Calculated properties

formula  space group  system  method  remark  result  experiment
3R-WSe2  R3m  -  rev-vdW-DF2  -  polycrystalline shear modulus in the Voigt-Reuss-Hill approximation 35.62 GPa; Young's modulus E in the Hill approximation 86.35 GPa; elastic modulus C11 191.3 GPa; elastic modulus C12 38.86 GPa; elastic modulus C13 14.18 GPa  WSe2 (P63/mmc): Young's modulus = 258.6 GPa (monolayer)
ordered InGa0.5Al0.5O3  No. 146  -  MACE-MPA-0 (machine-learned potential)  -  polycrystalline shear modulus in the Voigt-Reuss-Hill approximation 79.49 GPa; Young's modulus E in the Hill approximation 207.9 GPa; elastic modulus C11 314.4 GPa; elastic modulus C12 152.3 GPa; elastic modulus C13 109.7 GPa; elastic modulus C33 262.9 GPa  -
CrMnSTe  P3m1  -  SevenNet-l3i5 (machine-learned potential)  -  polycrystalline shear modulus in the Voigt-Reuss-Hill approximation 29.78 GPa; Young's modulus E in the Hill approximation 77.26 GPa; elastic modulus C11 90.90 GPa; elastic modulus C12 47.51 GPa; elastic modulus C13 35.58 GPa; elastic modulus C33 163.4 GPa  -
cubic dimagnesium stannide  -  constrained to the Mg2Pb lattice  vdW-DF-cx  -  polycrystalline shear modulus in the Voigt-Reuss-Hill approximation 28.34 GPa; Young's modulus E in the Hill approximation 68.57 GPa; elastic modulus C11 71.76 GPa; elastic modulus C12 23.21 GPa; elastic modulus C44 31.42 GPa; VRH Poisson's ratio 0.210  unstrained Mg2Sn (Fm-3m): shear modulus = 34.2 GPa (single crystal, isotropic average of measured single-crystal elastic constants), C11 = 82.4 GPa, C12 = 20.8 GPa (300 K), C44 = 36.6 GPa
AlSb (aluminium antimonide)  -  constrained to the GaSb lattice  vdW-DF2  -  polycrystalline shear modulus in the Voigt-Reuss-Hill approximation 25.95 GPa; Young's modulus E in the Hill approximation 62.57 GPa; elastic modulus C11 60.49 GPa; elastic modulus C12 22.87 GPa; elastic modulus C44 32.20 GPa  unstrained AlSb (F-43m): C12 = 43.4 GPa (single crystal, 300 K); unstrained AlSb (sphalerite, F-43m): C44 = 41.55 GPa (300 K, ultrasonic wave propagation); unstrained AlSb (zinc blende, F-43m): C11 = 87.69 GPa (300 K); unstrained AlSb (zincblende, F-43m): shear modulus = 31.1 GPa (isotropic polycrystal average), Young's modulus = 79.4 GPa (isotropic polycrystal average)
Al7P6As  Cm  -  PBEsol  -  polycrystalline shear modulus in the Voigt-Reuss-Hill approximation 44.80 GPa; Young's modulus E in the Hill approximation 114.3 GPa; VRH Poisson's ratio 0.275; HV (empirical estimate) 6.765 GPa; polycrystalline longitudinal sound velocity 7.503 km/s  -
magnesium cobalt oxide (MgCoO2)  No. 31  -  PBEsol  not the ground state  polycrystalline shear modulus in the Voigt-Reuss-Hill approximation 28.15 GPa; Young's modulus E in the Hill approximation 78.44 GPa; highest zone-center phonon frequency of the computed cell 575.6 cm⁻¹; maximum local spin moment 2.318 Bohr magnetons  -
Al3NSb2  No. 119  -  SevenNet-l3i5 (machine-learned potential)  doubtful: it relaxed to a cell whose proportions differ from the given one's by over 8%  polycrystalline shear modulus in the Voigt-Reuss-Hill approximation 15.26 GPa; Young's modulus E in the Hill approximation 42.44 GPa; elastic modulus C11 70.59 GPa; elastic modulus C12 51.90 GPa; elastic modulus C13 65.95 GPa; elastic modulus C33 108.3 GPa  -
Al3P2Sb  No. 44  -  PBE  -  polycrystalline shear modulus in the Voigt-Reuss-Hill approximation 39.67 GPa; Young's modulus E in the Hill approximation 99.91 GPa; VRH Poisson's ratio 0.259; HV (empirical estimate) 5.991 GPa; polycrystalline longitudinal sound velocity 6.268 km/s  -
tantalum ruthenium sulfide (TaRuS4)  No. 14  -  MACE-MPA-0 (machine-learned potential)  -  polycrystalline shear modulus in the Voigt-Reuss-Hill approximation 60.94 GPa; Young's modulus E in the Hill approximation 160.3 GPa; VRH Poisson's ratio 0.315; polycrystalline longitudinal sound velocity 5.782 km/s; isotropic aggregate VS 3.003 km/s; Debye temperature derived from elastic moduli 390.7 K  -
Pb2SnTiO6  Fm-3m  at 3 GPa  r2SCAN+SOC  -  polycrystalline shear modulus in the Voigt-Reuss-Hill approximation 57.36 GPa; Young's modulus E in the Hill approximation 156.7 GPa; elastic modulus C11 325.9 GPa; elastic modulus C12 129.2 GPa; elastic modulus C44 39.35 GPa  -
ordered Sc0.6In0.4N  No. 166  -  MACE-MPA-0 (machine-learned potential)  -  polycrystalline shear modulus in the Voigt-Reuss-Hill approximation 106.3 GPa; Young's modulus E in the Hill approximation 265.1 GPa; elastic modulus C11 365.9 GPa; elastic modulus C12 116.1 GPa; elastic modulus C13 81.68 GPa; elastic modulus C33 295.9 GPa  -
Sc3TiN4  Pm-3m  -  LDA  -  polycrystalline shear modulus in the Voigt-Reuss-Hill approximation 193.2 GPa; Young's modulus E in the Hill approximation 460.7 GPa; elastic modulus C11 526.7 GPa; elastic modulus C12 111.4 GPa; elastic modulus C44 184.1 GPa  -
ordered Ga0.5Al0.5Sb0.25As0.75  No. 115  -  PET-OMAD-S (machine-learned potential)  -  polycrystalline shear modulus in the Voigt-Reuss-Hill approximation 33.33 GPa; Young's modulus E in the Hill approximation 84.18 GPa; elastic modulus C11 108.5 GPa; elastic modulus C12 23.85 GPa; elastic modulus C13 44.38 GPa; elastic modulus C33 90.30 GPa  -
ordered In0.5Ga0.5P  No. 115  constrained to the InGaAs2 lattice  PBEsol  -  polycrystalline shear modulus in the Voigt-Reuss-Hill approximation 36.32 GPa; Young's modulus E in the Hill approximation 84.45 GPa; elastic modulus C11 94.08 GPa; elastic modulus C12 6.04 GPa; elastic modulus C13 23.88 GPa  -
BaCu2Se2  I4/mmm  -  LDA  -  polycrystalline shear modulus in the Voigt-Reuss-Hill approximation 30.03 GPa; Young's modulus E in the Hill approximation 79.34 GPa; elastic modulus C11 130.7 GPa; elastic modulus C12 34.07 GPa; elastic modulus C13 55.19 GPa  -
ordered Cd0.5Hg0.5S0.5Se0.5  No. 156  -  PBE  -  polycrystalline shear modulus in the Voigt-Reuss-Hill approximation 14.80 GPa; Young's modulus E in the Hill approximation 40.21 GPa; elastic modulus C11 68.42 GPa; elastic modulus C12 40.27 GPa; elastic modulus C13 32.62 GPa; elastic modulus C33 78.58 GPa  -
ordered Ge2.5Sn0.5N4  No. 82  -  SevenNet-l3i5+D3(BJ) (machine-learned potential)  -  polycrystalline shear modulus in the Voigt-Reuss-Hill approximation 81.19 GPa; Young's modulus E in the Hill approximation 211.1 GPa; elastic modulus C11 240.4 GPa; elastic modulus C12 144.7 GPa; elastic modulus C13 145.8 GPa; elastic modulus C33 230.1 GPa  -
ordered Sn0.5Si0.5O2  No. 216  -  PBEsol+U  -  polycrystalline shear modulus in the Voigt-Reuss-Hill approximation 22.20 GPa; Young's modulus E in the Hill approximation 62.41 GPa; elastic modulus C11 124.9 GPa; elastic modulus C12 102.7 GPa; elastic modulus C44 35.16 GPa  -
IrPd2Au3 intermetallic  No. 12  -  PET-OMAD-S (machine-learned potential)  -  polycrystalline shear modulus in the Voigt-Reuss-Hill approximation 54.01 GPa; Young's modulus E in the Hill approximation 148.6 GPa; VRH Poisson's ratio 0.375; polycrystalline longitudinal sound velocity 3.908 km/s; isotropic aggregate VS 1.747 km/s; Debye temperature derived from elastic moduli 235.0 K  -
ordered In0.5Sc0.5N  No. 8  -  PBEsol  -  polycrystalline shear modulus in the Voigt-Reuss-Hill approximation 41.17 GPa; Young's modulus E in the Hill approximation 112.2 GPa  -
vanadium molybdenum carbide (VMoC)  No. 156  -  SevenNet-l3i5 (machine-learned potential)  -  polycrystalline shear modulus in the Voigt-Reuss-Hill approximation 72.35 GPa; Young's modulus E in the Hill approximation 194.0 GPa; elastic modulus C11 301.2 GPa; elastic modulus C12 122.5 GPa; elastic modulus C13 169.5 GPa; elastic modulus C33 307.1 GPa  -
Sn3Ge3N8  Pm  -  PET-MAD-S 1.6 (machine-learned potential)  -  polycrystalline shear modulus in the Voigt-Reuss-Hill approximation 45.19 GPa; Young's modulus E in the Hill approximation 119.2 GPa  -
indium bismuth fluoride (InBiF4)  No. 65  -  SevenNet-l3i5 (machine-learned potential)  -  polycrystalline shear modulus in the Voigt-Reuss-Hill approximation 6.47 GPa; Young's modulus E in the Hill approximation 16.69 GPa  -
LuScAl2O6  R3  -  MACE-MPA-0+D3(BJ) (machine-learned potential)  -  polycrystalline shear modulus in the Voigt-Reuss-Hill approximation 97.40 GPa; Young's modulus E in the Hill approximation 242.6 GPa; elastic modulus C11 371.6 GPa; elastic modulus C12 167.4 GPa; elastic modulus C13 82.64 GPa; elastic modulus C33 170.0 GPa  -
CoAl2  P-3m1  -  EAM (force field)  doubtful: it relaxed to a cell whose proportions differ from the given one's by over 8%  polycrystalline shear modulus in the Voigt-Reuss-Hill approximation 43.67 GPa; Young's modulus E in the Hill approximation 113.3 GPa; elastic modulus C11 156.2 GPa; elastic modulus C12 65.01 GPa; elastic modulus C13 57.61 GPa; elastic modulus C33 168.6 GPa  -
Cu3Au5 intermetallic  No. 139  -  EAM (force field)  -  polycrystalline shear modulus in the Voigt-Reuss-Hill approximation 43.91 GPa; Young's modulus E in the Hill approximation 123.2 GPa; elastic modulus C11 281.9 GPa; elastic modulus C12 146.2 GPa; elastic modulus C13 201.8 GPa; elastic modulus C33 259.2 GPa  -
strontium copper tungsten selenide (Sr2CuWSe6)  No. 225  -  PET-OMAD-S (machine-learned potential)  -  polycrystalline shear modulus in the Voigt-Reuss-Hill approximation 2.79 GPa; Young's modulus E in the Hill approximation 8.27 GPa; elastic modulus C11 69.72 GPa; elastic modulus C12 62.55 GPa; elastic modulus C44 2.36 GPa  -
Co2Pd3Si10  I4/mmm  -  SevenNet-l3i5 (machine-learned potential)  doubtful: it relaxed to a cell whose proportions differ from the given one's by over 8%  polycrystalline shear modulus in the Voigt-Reuss-Hill approximation 20.75 GPa; Young's modulus E in the Hill approximation 59.18 GPa; elastic modulus C11 164.7 GPa; elastic modulus C12 96.72 GPa; elastic modulus C13 130.5 GPa; elastic modulus C33 174.8 GPa  -
AuNiBi2 intermetallic  No. 164  -  MACE-MPA-0 (machine-learned potential)  -  polycrystalline shear modulus in the Voigt-Reuss-Hill approximation 26.72 GPa; Young's modulus E in the Hill approximation 71.71 GPa; elastic modulus C11 112.6 GPa; elastic modulus C12 64.31 GPa; elastic modulus C13 52.74 GPa; elastic modulus C33 115.4 GPa  -
Ag9In2Ga  P2/m  -  MACE-MPA-0 (machine-learned potential)  doubtful  polycrystalline shear modulus in the Voigt-Reuss-Hill approximation 17.72 GPa; Young's modulus E in the Hill approximation 49.12 GPa; VRH Poisson's ratio 0.386; polycrystalline longitudinal sound velocity 3.172 km/s; isotropic aggregate VS 1.368 km/s; Debye temperature derived from elastic moduli 173.8 K  -
2H-Si0.5Ge0.5  -  -  GFN1-xTB (tight binding)  -  polycrystalline shear modulus in the Voigt-Reuss-Hill approximation 38.12 GPa; Young's modulus E in the Hill approximation 97.92 GPa; total-energy difference E − E_Pmma 31.35 meV per atom; VRH Poisson's ratio 0.284; HV (empirical estimate) 5.757 GPa  -